Compound & Space group & Theory & Average volume per atom [Å^3/atom] & experiment \\
\hline
CsCl-type TmAu & Pm-3m & DFT (PBEsol) & 21.3 & volume = 21.73 Å³/atom (diffraction) \\
BeAlSiO4(OH) & P21/c, #14 & r2SCAN meta-GGA & 8.7 & volume = 8.67 Å³/atom (diffraction) \\
antifluorite Rb2S & Fm-3m, #225 & vdW-DF2 & 41.1 & volume = 37.31 Å³/atom (diffraction) \\
rhombohedral AgTaO3 & R3c, #161 & HSE06 hybrid DFT & 12.2 & volume = 12.10 Å³/atom (diffraction) \\
alpha-Dy2S3 & - & revPBE & 22.1 & volume = 21.40 Å³/atom (diffraction) \\
C15 LaPt2 & - & HSE06 hybrid DFT & 19.9 & volume = 19.63 Å³/atom (diffraction) \\
NdVO4 & I41/amd & vdW-DF3-opt2 & 14.5 & volume = 14.39 Å³/atom (diffraction) \\
Pb2O3 & P21/c & revPBE+D3 & 15.8 & volume = 15.28 Å³/atom (diffraction) \\
Pb3Bi2S6 & Cmcm & optB86b-vdW & 25.9 & volume = 25.89 Å³/atom (diffraction) \\
MnP-type PtGe & Pnma & optB86b-vdW & 16.6 & volume = 16.08 Å³/atom (diffraction) \\
orthorhombic CaCl2 & Pnnm, #58 & DFT (PBEsol) & 27.3 & volume = 28.09 Å³/atom (diffraction) \\
Fe3Al2Si4 & Cmcm, #63 & vdW-DF2 & 13.2 & volume = 12.81 Å³/atom (293 K, diffraction) \\
beta-NbPt3 & - & HSE06 hybrid DFT & 15.5 & volume = 15.35 Å³/atom (diffraction) \\
Ni2Mo3O8 & P63mc, #186 & vdW-DF-cx & 10.7 & - \\
lacunar spinel AlV4S8 & F-43m, #216 & r2SCAN+D4 & 17.3 & - \\
CuHg(SeO3)2 & P21/c, #14 & MS2 & 14.9 & volume = 14.51 Å³/atom (293 K, diffraction) \\